DFT results

InHg [R-3m], +2.4% biaxial strain in the (0001) plane by PET-OMAD-S (machine-learned potential) → E_strained − E_unstrained 2.686 meV atom⁻¹, average in-plane normal stress (+ tensile, − compressive) 0.688 GPa
Ge3Si [P3m1] by GFN1-xTB (tight binding) (remark: without LO-TO splitting) → highest phonon wavenumber at q = 0 (without LO–TO splitting) 323 1/cm
Ni3Pd [Pmmm] by DFT-PBEsol → density of states within about 0.2 eV of the Fermi energy 1.656 states/eV per atom, ⟨v_F⟩ 2.202 10⁵ m/s, spin polarization ratio near the Fermi energy -78.71 %, highest spin moment of any atom 0.698 Bohr magnetons
Ag2FBr [R-3m] by PET-MAD-S 1.6 (machine-learned potential) (remark: without LO-TO splitting) → highest phonon wavenumber at q = 0 (without LO–TO splitting) 168 1/cm
SnNi4Li3O8 [P-1] by PBE+U → V/N 9.5 Å^3/atom
Co7Mn [Cmm2], +3% uniaxial strain along [100] by MEAM (force field) → V/N 11.2 Å^3/atom
SnSiO4 [F-43m] by PBEsol+U → V/N 22.4 Å^3/atom
Co2LaBaO6 [P4/mmm], spins ferromagnetic by DFT-PBEsol → a 3.861 angstrom, cell length c 7.574 angstrom, mass per unit volume 7.209 g/cm3, average nearest-neighbour interatomic distance 2.064 angstrom; vs measured: Co2LaBaO6 (P4/mmm): a = 3.9, c = 7.716 Å (X-ray powder diffraction)
Cr3NiLi2O8 [R-3m] by DFT-r2SCAN → highest spin moment of any atom 2.330 Bohr magnetons
B2 AuY [Pm-3m] by DFT-PBE → bulk modulus 85 GPa
InLiO2 [P4/nmm] by SevenNet-0+D3(BJ) (machine-learned potential) → V/N 11.7 Å^3/atom
MgZn2O3 [P63mc] by PBE+D3 → theoretical E_gap 1.35 eV; vs measured: MgZn2O3 (alloy, P63mc): band gap 3.99 eV (film, optical transmission)
MgTaNbO6 [P-421m], -0.8% uniaxial strain along [001] by DFT-r2SCAN → frequency of the lowest Γ-point optical mode (negative values denote imaginary frequencies) -63.04 1/cm, one-third of the trace of the high-frequency dielectric tensor 5.024, direction-averaged n(0) 2.241, signed birefringence (n_ε − n_ω) 0.097
MnGeP3 [Pnma] by DFT-PBE → enthalpy of formation -0.14 eV atom⁻¹
wurtzite ZnTe [P63mc] by DFT-PBE → V/N 29.4 Å^3/atom; vs measured: volume 27.59 Å³/atom (diffraction)
ZrHfSr2O6 [I4/m] by TPSS → CBM effective mass 0.66 m_e